According to HSE06, BaSrRu2O6 (Imm2) (biaxial ε∥ = -2%, (001) plane) has a net magnetic moment μ of 0.40 μB/atom.
At the r²SCAN level, wurtzite HgS (P63mc) (started as wurtzite) shows a density ρ of 7.374 g cm⁻³, a mean nearest-neighbour (NN) spacing of 2.569 Å, a cell length a of 4.201 Å, a unit-cell edge length c of 6.854 Å and a closest interatomic contact involving mercury of 2.569 Å. In experiments on HgS (α (red), P3121), the density is 8.17 g/cm³.
According to LDA, Cd2SeTe (P3m1) (biaxial ε∥ = -1%, (11-20) plane) has an elastic strain energy of 1.456 meV atom⁻¹ and an average in-plane stress (tensile positive) of -0.680 GPa.
According to PBE+D3(BJ), tetragonal rutile SnO2 (biaxial ε∥ = -1%, (001) plane) has a calculated smallest direct gap of 1.035 eV. Experimentally, unstrained SnO2 (rutile, P42/mnm) has a band gap of 3.8 eV (powder, UV-vis-NIR diffuse reflectance).
At the SCAN level, NbV (Pm-3m) (on the lattice of NbW) shows a DOS within ~0.2 eV of EF of 1.234 states/eV per atom, an average vF of 4.260 10⁵ m/s, a spin polarisation of the electronic states near the Fermi level of -39.43 % and a largest on-site spin moment of 1.332 μ_B.
At the PBE level, LiLaTi2O6 (I-42m) (under 4.5 GPa pressure) shows a cell length a of 5.373 Å, a unit-cell edge length c of 7.764 Å, a density ρ of 5.003 g cm⁻³, a mean nearest-neighbour (NN) spacing of 2.042 Å, a shortest center-to-vertex distance in the Li coordination polyhedron of 2.369 Å and a longest Li–X distance (X = first-shell neighbor) of 2.686 Å.
According to PBE, anatase TiO2 (I41/amd) has a static dielectric constant ε0 of 59.5. Measurements on it find a static permittivity of 31 (anatase, 298 K, at 1 MHz).
At the PBE level, KMo2AgC2 (P-6m2) (+1.5% strain along the [0001] axis, no transverse cell relaxation) shows a DOS within ~0.2 eV of EF of 0.660 states/eV per atom, an elastic strain energy of 1.583 meV atom⁻¹ and a uniaxial stress σ (positive in tension) of 2.679 GPa.